Calculated properties

Crystal	Space group	Case	experiment	Functional	Result
MgO6ReSr2	Fm-3m, no. 225	[001], [110] shear strain component = +4.5%	-	PBE	average nearest-neighbor distance 2.104 Å; shortest Re–X distance (X in the first shell) 1.923 Å; maximum first-shell bond length around rhenium 1.924 Å
Al3B4N6P	Imm2	+1% biaxial strain in the (100) plane	-	PBE	density of states within about 0.4 eV of the Fermi energy 0.078 states/eV per atom; energy difference ΔE with respect to the unstrained lattice 2.876 meV per atom; average in-plane stress (tensile positive) 5.333 GPa
Al2NiTi	Fm-3m, no. 225	-	-	PBE	compression modulus 120 GPa
Ge2LaPd2	I4/mmm, no. 139	8 GPa	-	revTPSS	density of states within about 0.2 eV of the Fermi energy 0.518 states/eV per atom
PdPtSi2	Pmn21	-	-	PBEsol	density of states within about 0.2 eV of the Fermi energy 0.259 states/eV per atom
RuSi4W	C2/m, no. 12	-	-	LDA	density ρ 8.494 g/cc; average nearest-neighbor distance 2.546 Å; unit cell dimension a 8.287 Å; b 3.261 Å; cell length c 6.188 Å; lattice parameter β (conventional cell) 111.7 °
FeNi	R-3m, no. 166	-	Fe0.5Ni0.5 (alloy, Fm-3m): saturation moment per atom = 1.65 μB (magnetisation)	PBEsol	net spin moment 1.57 μB/atom
HfO8Ti3	C2/m, no. 12	-	-	r2SCAN	calculated E_g^dir 2.340 eV